{"compound": "cubic ZrGa₁₂", "space_group": "Fm3̄m", "method": "DFT (PBEsol)", "volume [Å³/atom]": 21.9}
{"compound": "orthorhombic EuHo₂O₄", "space_group": "Pnma", "method": "PBE+U", "volume [Å³/atom]": 14.7}
{"compound": "orthorhombic NbWO₄", "space_group": "Cmmm", "system": "-0.8% biaxial strain in the (001) plane", "method": "AM05", "volume [Å³/atom]": 11.2}
{"compound": "InGa2As2Sb", "space_group": "P3m1", "system": "+1.2% uniaxial strain along [1-100]", "method": "PBE+D3(BJ)", "volume [Å³/atom]": 27.5}
{"compound": "orthorhombic CsCuO₂", "space_group": "Cmcm", "method": "DFT (PBEsol)", "volume [Å³/atom]": 21.5, "measured": "volume = 21.59 Å³/atom (diffraction)"}
{"compound": "orthorhombic ordered CdSe₀.₂Te₀.₈", "space_group": "Imm2", "method": "DFT-LDA", "volume [Å³/atom]": 31.9}
{"compound": "trigonal ordered AlP₀.₅As₀.₅", "space_group": "P3m1", "system": "+1% uniaxial strain along [11-20]", "method": "r2SCAN meta-GGA", "volume [Å³/atom]": 21.8}
{"compound": "Hf2TiSe4Te2", "space_group": "P3m1", "system": "+2.4% biaxial strain in the (0001) plane", "method": "rev-vdW-DF2", "volume [Å³/atom]": 27.1}
{"compound": "orthorhombic ordered SnS₀.₅Se₀.₅", "space_group": "Pmn2₁", "system": "+3% biaxial strain in the (010) plane", "method": "rev-vdW-DF2", "volume [Å³/atom]": 27.2}
{"compound": "Li2TaNbO6", "space_group": "R3", "system": "+0.75% biaxial strain in the (10-10) plane", "method": "DFT (PBEsol)", "volume [Å³/atom]": 11.2}
{"compound": "hexagonal SnO₂ (tin dioxide)", "space_group": "P6₄22", "method": "PBEsol+D3", "volume [Å³/atom]": 22.4, "measured": "SnO2 (P42/mnm): volume = 11.97 Å³/atom (diffraction)"}
{"compound": "trigonal Ca₂AsCl", "space_group": "P3m1", "system": "+3% biaxial strain in the (0001) plane", "method": "DFT (PBEsol)", "volume [Å³/atom]": 30.2}